Task: estimate the MEAM (force field) result for cobalt (Co) (space group Pm3̄n, no. 223).
Answer: mean atomic volume 11 Å³ per atom
As measured, Co (Fm-3m) has a volume of 11.13 Å³/atom (291 K, diffraction).

Task: estimate the MACE-MPA-0 (machine-learned potential) result for HfI₂Se (space group R3m, no. 160).
Answer: mean atomic volume 37 Å³ per atom

Task: estimate the LDA result for In2Se3 (space group R-3m) (at 2 GPa).
Answer: mean atomic volume 23 Å³ per atom
As measured, In2Se3 (R-3m) at ambient pressure has a volume of 27.85 Å³/atom (diffraction).

Task: estimate the r2SCAN result for lithium gallate (LiGaO₂) (space group P6₃/mmc, no. 194).
Answer: mean atomic volume 11 Å³ per atom
When LiGaO2 (Pna21) is measured, the volume is 10.75 Å³/atom (diffraction).